Simulation summary

La4O (#221) (-2.4% equibiaxial strain in (110)) was studied in HSE06 (remark: without LO-TO splitting), where its maximum zone-center phonon frequency (no LO-TO splitting) equals 271 1/cm.

Mg2Sc2Co (#139) was studied in PBEsol+DMFT, where its maximum dynamically screened moment of a d shell in the paramagnetic state equals 0.495 μB, its largest equal-time local magnetic moment of any d shell equals 1.479 μB and its quasiparticle mass enhancement equals 1.469.

HgB2C8N8 (#164) was studied in r2SCAN+D3(BJ), where its unit-cell parameter a equals 7.819 angstrom, its c-axis lattice parameter equals 5.894 angstrom, its mass density equals 2.290 g/cm³, its ⟨dNN⟩ equals 1.259 angstrom and its mean nearest-neighbor distance dNN(C) equals 1.150 angstrom. Experimentally, it has a = 7.817, c = 6.017 Å.

Sr2NiAu3Zn4 (#38) was studied in HSE06, where its enthalpy of formation equals -0.4 eV atom⁻¹.

Within r²SCAN, Sr4Au4As3P (#44) (-1.5% equibiaxial strain in (001)) is found to have an energy difference ΔE with respect to the unstrained lattice of 2.680 meV per atom and an average in-plane stress (tensile positive) of -1.133 GPa.

Within PBEsol, Al2InP3 (#182) (-1.2% equibiaxial strain in (10-10)) is found to have a volume per atom of 17 Å3/atom.

Within BEEF-vdW, SrPd2Ga (#166) is found to have a theoretical bandgap of 0.0 eV.

Within optB86b-vdW, TeSe2 (#5) (+0.8% uniaxial strain parallel to [010]) (remark: doubtful: it relaxed to a cell whose proportions differ from the given one's by over 8%; without LO-TO splitting) is found to have a maximum zone-center phonon frequency (no LO-TO splitting) of 171 1/cm.